Calculated properties

ThCu2Si2 (space group I4/mmm) was studied in r2SCAN, where its volume equals 16.5 Å³/atom.

Sc2B2Se (space group P-6m2) was studied in r2SCAN, where its volume equals 13.7 Å³/atom.

Within r2SCAN, Ce2O2Se (space group Pnnm) is found to have a volume of 19.8 Å³/atom.

MnVO4 (space group P-1) was studied in r²SCAN+U, where its volume equals 10.2 Å³/atom.

Within r²SCAN+rVV10, GeSbSe (space group P-3m1) is found to have a volume of 27.8 Å³/atom.

In2ZrSe3 (space group P21/m) was studied in r²SCAN+rVV10, where its volume equals 27.1 Å³/atom.

Zr6ON4H2 (space group R-3m) was studied in r2SCAN, where its volume equals 11.3 Å³/atom.

Within r²SCAN+U, Rb2Ni2(SO4)3 (space group P213) is found to have a volume of 12.9 Å³/atom.

Within r²SCANh, SrHgTi2O6 (space group P42mc) is found to have a volume of 11.6 Å³/atom.

YbRh3Ga2 (space group P6/mmm) was studied in r2SCAN, where its volume equals 16.9 Å³/atom.

SmPd5Cu4 (space group Cmmm) was studied in r2SCAN, where its volume equals 14.7 Å³/atom.

delafossite CuCrO2 was studied in r²SCAN+U, where its volume equals 10.9 Å³/atom. As measured, it has a volume of 10.91 Å³/atom (diffraction).

Within r²SCAN+rVV10, MoAs2Te2 (space group P63/mmc) is found to have a volume of 26.2 Å³/atom.

LiSb4Se4S4 (space group F-43m) was studied in r²SCAN+rVV10, where its volume equals 24.3 Å³/atom.

Within r2SCAN, Be12SiB6 (space group P3m1) is found to have a volume of 7.9 Å³/atom.

Tl2PdAs4Se6S2 (space group P-1) was studied in r²SCAN+rVV10, where its volume equals 25.8 Å³/atom.

Within r²SCAN+rVV10, MgIn2SiP4 (space group I-4) is found to have a volume of 23.0 Å³/atom.

NaAlF4 (space group Cmcm) was studied in r²SCAN+rVV10, where its volume equals 11.6 Å³/atom. Experimentally, NaAlF4 (Cmcm) has a volume of 11.84 Å³/atom (diffraction).

CaCuOI2 (space group C2/m) (no spin) was studied in r²SCAN+rVV10, where its volume equals 26.0 Å³/atom.

ZnBeO2 (space group Pna21) was studied in r2SCAN, where its volume equals 9.0 Å³/atom.

SrCa3Sb4S8F4 (space group P1) was studied in r2SCAN, where its volume equals 22.2 Å³/atom.

Bi2MnO4 (space group P42/mbc) was studied in r²SCAN+U, where its volume equals 17.1 Å³/atom.

Sc3Ni2Os4 (space group C2/m) was studied in r2SCAN, where its volume equals 15.5 Å³/atom.

LiCaPO4 (space group P63) was studied in r2SCAN, where its volume equals 11.6 Å³/atom. In the lab, LiCaPO4 (P31c) shows a volume of 11.63 Å³/atom (diffraction).

Within r2SCAN, Be2SiO4 (space group P-42m) is found to have a volume of 8.3 Å³/atom. As measured, Be2SiO4 (R-3) has a volume of 8.82 Å³/atom (diffraction).

GeS (space group Cmcm) was studied in r²SCAN+D4, where its volume equals 24.2 Å³/atom. Measurements on GeS (Pnma) find a volume of 20.54 Å³/atom (diffraction).

Within r²SCAN+rVV10, MoSe2 (space group P-6m2) is found to have a volume of 22.6 Å³/atom.

Within r2SCAN, Y3GaTe6 (space group Cmc21) is found to have a volume of 32.7 Å³/atom.

Within r2SCAN, CaGaC3 (space group R-3m) is found to have a volume of 13.9 Å³/atom.

CaHfZrN3 (space group P3m1) was studied in PBEsol, where its volume equals 12.4 Å³/atom.

Cu2ZrTe2Se (space group C2/m) was studied in r2SCAN, where its volume equals 24.2 Å³/atom.

Within r2SCAN, YCu2Ge2 (space group I4/mmm) is found to have a volume of 16.7 Å³/atom.